Calculations on C17H10N5O8Te4 (P-1) with optB88-vdW yield a calculated minimum direct band gap of 0.784 eV.
Calculations on Y3Cu3AlIn2 (No. 38) (Amm2-ordered, unlike-pair fraction 33%) with GGA-PBEsol yield a volume per atom of 19.7 Å³ per atom.
Calculations on BaCu2Si (No. 160) with MACE-MPA-0 (machine-learned potential) yield a volume per atom of 22.7 Å³ per atom.
With GGA-PBEsol, we obtain for RbYSe2 (No. 166) a density ρ of 4.655 g/cm3, a mean NN distance of 2.995 Å, a cell parameter a of 4.172 Å, a lattice parameter c of 23.59 Å and a ⟨d⟩ from the Y site to its 6 NNs of 2.865 Å.
With HSE06, we obtain for Sr2ScIn3O8 (No. 166) (at the lattice parameters of Sr2In3GaO8) (remark: doubtful) a harmonic mean of the directional hole effective masses of 1.800 m_e.
Calculations on Ge8SiC7 (No. 156) (+0.8% (0001) biaxial strain) with GFN1-xTB (tight binding) (remark: doubtful: it relaxed to a cell whose proportions differ from the given one's by over 8%) yield a volume per atom of 14.5 Å³ per atom.
Calculations on La2Zr2O7 pyrochlore (under biaxial strain of +2.4% in the (111) plane, other dimensions fixed) with HSE06 yield a calculated band-gap energy of 5.62 eV.
With PET-OMat-S (machine-learned potential), we obtain for ordered InSn0.5Ge0.5S2 (No. 10) an E_form of -0.35 eV atom⁻¹.
In experiments on BaTi2O5 (C2), the optical gap is 3.4 eV (roughly, at an unstated temperature, from the optical absorption edge, on a single crystal). With B3PW91, we obtain for BaTi2O5 (Pnma) a calculated band-gap energy of 4.72 eV.
With HSEsol+SOC, we obtain for ZrTaN2 (No. 51) (at the lattice parameters of TaNbN2) a density of states within about 0.2 eV of the Fermi energy of 0.259 states/eV per atom.
With HSE06+D3(BJ), we obtain for C4H4TlI3N2 (No. 2) a calculated band-gap energy of 2.84 eV.
With PBEsol+DMFT, we obtain for Mn2P (No. 140) a long-time d-shell moment in the paramagnet (maximum over sites) of 0.729 μB, a largest instantaneous d-shell magnetic moment of 2.076 μB and a quasiparticle mass enhancement of 1.852.
Calculations on NaN3 (C2/m) with PBEsol+D3(BJ) yield a calculated minimum direct band gap of 4.400 eV.
Calculations on Mg2Al2S3Te2 (P-3m1) with BEEF-vdW yield an E_form of -1.04 eV atom⁻¹.
Calculations on NbV4Rh (No. 216) (uniaxially strained by +1.5% along [001]) with HSE06 yield a calculated band-gap energy of 0.00 eV.
Calculations on phenanthrene (C14H10) with non-SCC DFTB+LJ (tight binding) yield a calculated band-gap energy of 3.43 eV.